SbS3F5 (P1, triclinic) by r2SCAN+D4 → volume per atom 18.7 Å³ per atom
NaLiNi2Ge2 (P4mm, tetragonal) by r2SCAN meta-GGA → volume per atom 17.2 Å³ per atom
YBC (Pnnm) by r2SCAN meta-GGA → volume per atom 14.2 Å³ per atom
MgCo2Ge2 (I4/mmm, tetragonal) by r2SCAN meta-GGA → volume per atom 14.7 Å³ per atom
RbSc(SeO3)2 (P63mc, hexagonal) by r2SCAN meta-GGA → volume per atom 16.8 Å³ per atom [observed: volume 16.57 Å³/atom (298 K, diffraction)]
CaMgCdBr6 (P312) by r2SCAN+rVV10 → volume per atom 29.2 Å³ per atom
Rb3Hg3Cl5 (P2/m) by r2SCAN+rVV10 → volume per atom 34.5 Å³ per atom
NdReOsB2 (F222, orthorhombic) by r2SCAN meta-GGA → volume per atom 15.3 Å³ per atom
(H3O)Ge2HBr2 (R3m) by r2SCAN+rVV10 → volume per atom 17.9 Å³ per atom
NbBr2F2 (I4/mmm, tetragonal) by rev-vdW-DF2 → volume per atom 25.1 Å³ per atom
Li2VO2 (P-3m1) by r2SCAN meta-GGA → volume per atom 8.6 Å³ per atom
Mg4AgAu2Bi (P4/mmm, tetragonal) by r2SCAN meta-GGA → volume per atom 19.9 Å³ per atom